Simulation summary

formula & symmetry & case & functional & average volume per atom [Å³/atom] & experimental value \\
\hline
tetragonal copper hafnium antimonide (CuHf2Sb3) & P-4m2, no. 115 & - & OFR2 & 21.2 & volume = 22.03 Å³/atom (diffraction) \\
orthorhombic GeSi3 & Pmma, no. 51 & +1% uniaxial strain parallel to [100] & GFN1-xTB (tight binding) & 22.6 & - \\
Mg2ScPd2 & C2/m & - & LDA & 16.7 & - \\
tetragonal magnesium germanium nitride & I-42d, no. 122 & - & SG4 & 11.7 & - \\
orthorhombic Pd2CuZn intermetallic & Cmmm, no. 65 & - & MACE-MPA-0 (machine-learned potential) & 14.1 & - \\
A15 V3Au & Pm-3n, no. 223 & ε_biax = +1.2% in the (001) plane & OFR2 & 14.2 & unstrained V3Au (Pm-3m): volume = 15.57 Å³/atom (diffraction) \\
α-titanium & - & - & PET-MAD-S 1.6 (machine-learned potential) & 17.4 & volume = 17.64 Å³/atom (diffraction) \\
tetragonal MgInZr8Cu2 intermetallic & I4/mmm, no. 139 & - & MACE-MPA-0 (machine-learned potential) & 21.1 & - \\
trigonal calcium yttrium sulfide (Ca2YS3) & P-3m1, no. 164 & +1.5% uniaxial strain parallel to [0001] & r2SCAN+D3(BJ) & 22.0 & - \\
HgAlSBr & P3m1 & - & r2SCAN & 28.2 & - \\
rhombohedral rubidium thallium sulfide (RbTlS) & R3m, no. 160 & - & PBEsol & 32.9 & - \\
hexagonal yttrium nickel phosphide (YNiP) & P6_3/mmc, no. 194 & - & mBEEF & 16.8 & - \\
monoclinic CaPbHfZrO6 & Cm, no. 8 & - & r2SCAN & 13.5 & - \\
tetragonal beryllium cadmium oxide (BeCdO2) & I-42d, no. 122 & +1% uniaxial strain parallel to [100] & r2SCAN & 10.5 & - \\
orthorhombic PdAu3 intermetallic & Pmm2, no. 25 & - & r2SCAN & 16.9 & - \\
AlS & C2/m & - & rVV10 & 22.3 & - \\